First-principles data

With vdW-DF-cx, we obtain for Hf₂TiCN₂ (P3̄m1) (remark: doubtful: it includes the strain energy of another functional's geometry) a formation energy of -1.81 eV per atom.
In the lab, ZrN (Fm-3m) shows a volume of 11.99 Å³/atom (diffraction). With DFT (PBE), we obtain for rock-salt zirconium mononitride (Fm3̄m) a V/N of 12.0 Å3/atom.
With DFT-LDA, we obtain for HfNF (F-43m) (-3.6% uniaxial strain along [111]) a V/N of 10.7 Å3/atom.
With MACE-MPA-0 (machine-learned potential), we obtain for NiIrHf₂ (P4/mmm) an elastic constant C44 of 49.65 GPa, a ν_VRH of 0.415, a longitudinal sound speed in the polycrystalline material of 3.655 km s⁻¹, a transverse elastic wave velocity in the polycrystal of 1.394 km s⁻¹ and a Debye temperature from elastic constants of 183.3 K.
Calculations on SnZrBa₂O₆ (Fm3̄m) (under 8 GPa) with DFT (PBEsol) yield a CBM effective mass of 0.46 m0.
With MACE-MPA-0 (machine-learned potential), we obtain for ordered GaP₀.₅As₀.₅ (Pmn2₁) ((001)-plane biaxial strain: +2%, cell clamped out of plane) a strain energy of 8.698 meV atom⁻¹ and a half-trace of the in-plane stress tensor (compression negative) of 2.978 GPa.
Measurements on LaB6 (Pm-3m) at ambient pressure find a volume of 10.26 Å³/atom (diffraction). With DFT (PBEsol), we obtain for lanthanum hexaboride (Pm3̄m) (under 7.5 GPa) a V/N of 9.7 Å3/atom.
Calculations on ordered Sn₀.₂₅Si₀.₇₅ (P3m1) with DFT (PBE) yield a wavenumber of the lowest-lying optical phonon at the Brillouin zone centre (negative if imaginary) of 67.47 cm^-1.
With WC, we obtain for TiVO3 (R-3) (+2% biaxial strain in the (11-20) plane) a calculated E_g^dir of 0.460 eV.
Calculations on InGa3Se4 (P3m1) with PET-MAD-S 1.6+D3(BJ) (machine-learned potential) yield a formation energy of -0.67 eV per atom.
Calculations on tricobalt tellurate (R3) with DFT (PBEsol) (remark: not the ground state; doubtful) yield a net magnetic moment μ of 0.90 μ_B/atom.
Calculations on CrAgTe₂ (R3m) ((0001) in-plane biaxial strain of +2%) with SevenNet-l3i5 (machine-learned potential) yield a V/N of 27.2 Å3/atom.
With DFT (PBE), we obtain for NbZrN₂ (P4/mmm) ((001) in-plane biaxial strain of +2.4%) (remark: doubtful) a strain energy of 22.89 meV atom⁻¹.
Calculations on PdCo₃Si₄ (R3) (uniaxial strain ε = +0.5% along [0001]) with DFT (PBE) yield a V/N of 11.7 Å3/atom.
Calculations on ordered CdS₀.₅Se₀.₅ (P4/nmm) with r2SCAN+rVV10 yield a wavenumber of the lowest-lying optical phonon at the Brillouin zone centre (negative if imaginary) of 43.08 cm^-1.
With DFT (PBE), we obtain for alpha-lithium metaaluminate a bulk modulus B of 142 GPa.
Calculations on Li2TaNbO6 (R-3) with DFT (PBEsol) yield a bulk modulus B of 149 GPa.
With PET-MAD-S 1.6+D3(BJ) (machine-learned potential), we obtain for InY₂N₃ (P3̄m1) a V/N of 13.8 Å3/atom.
In experiments on unstrained ZnS (sphalerite, F-43m), the density is 4.09 g/cm³. With DFT (PBEsol), we obtain for zinc-blende ZnS ((001) in-plane biaxial strain of +1.5%) a mass per unit volume of 4.166 g/cc, a mean nearest-neighbor separation of 2.328 Å, a minimum first-shell distance around S of 2.328 Å, a distance from S to its farthest first-shell neighbor of 2.328 Å and an ε_⊥ (normal to the (001) plane) of -1.845 %.
With LDA+U, we obtain for SrK₂C₂O₆ (R3̄m) a CBM effective mass of 0.71 m0.
Measurements on CdSe (P63mc) find a band gap of 1.74 eV (300 K). With r2SCAN+rVV10, we obtain for wurtzite cadmium selenide (P6₃mc) a calculated energy band gap of 1.06 eV.
With GW (G₀W₀@LDA), we obtain for CsRbClI (P4mm) (-3.6% biaxial strain in the (001) plane, other dimensions held) a calculated E_g^dir of 6.389 eV.
Experimentally, Rb2S (Fm-3m) has a density of 2912 kg/m³ (298 K). With DFT (PBEsol), we obtain for Rb2S (Pnma) a mass per unit volume of 3.295 g/cc, a mean nearest-neighbor separation of 3.255 Å, an a of 8.216 Å, a lattice parameter b of 5.047 Å, a unit-cell parameter c of 9.867 Å and a closest interatomic contact involving rubidium of 3.215 Å.
Calculations on Zr₃SnSSe₇ (P3m1) with PET-OMat-S+D3(BJ) (machine-learned potential) (remark: without LO-TO splitting) yield a highest-frequency Γ mode without LO–TO splitting of 307 cm^-1.
Calculations on AlB2-type zirconium diboride with PW91 yield a density of states within about 0.2 eV of the Fermi energy of 0.104 states/eV per atom.
In experiments on unstrained MgTa2O6 (trirutile, P42/mnm), a = 4.713, c = 9.187 Å. Calculations on magnesium tantalate (P4₂/mnm) (uniaxial strain ε = +1.6% along [001]) with DFT (PBEsol) yield an a of 4.706 Å, a unit-cell parameter c of 9.328 Å, a mass per unit volume of 7.751 g/cc, a mean nearest-neighbor separation of 1.997 Å, a minimum first-shell distance around Mg of 2.065 Å and a distance from Mg to its farthest first-shell neighbor of 2.127 Å.
Calculations on ordered Hf₀.₅Zr₀.₅N (P6̄m2) (uniaxial strain ε = -2.25% along [11̄00]) with optB88-vdW yield a density of states within about 0.2 eV of the Fermi energy of 0.261 states/eV per atom.
Calculations on ordered Ta₀.₅Nb₀.₅Ru₃ (P4/mmm) (uniaxial strain ε = -1.5% along [100]) with DFT (PBEsol) yield a V/N of 14.2 Å3/atom.
Calculations on InSbTe₃ (R3m) (uniaxial strain ε = +2% along [112̄0]) with PBE+D3(BJ) yield a strain energy of 1.653 meV atom⁻¹ and a uniaxial normal stress (compression negative) of 0.852 GPa.
Calculations on an isolated sheet of Sc₂Se₂Te with MACE-MPA-0 (machine-learned potential) yield a formation energy of -1.50 eV per atom.
Calculations on MgLi₇ (P6̄m2) with DFT (PBEsol) yield a formation energy of -0.02 eV per atom.
Calculations on InNa₃ (I4/mmm) (under 6 GPa) with DFT (PBEsol) yield a dilatation ΔV/V of -21.25 %.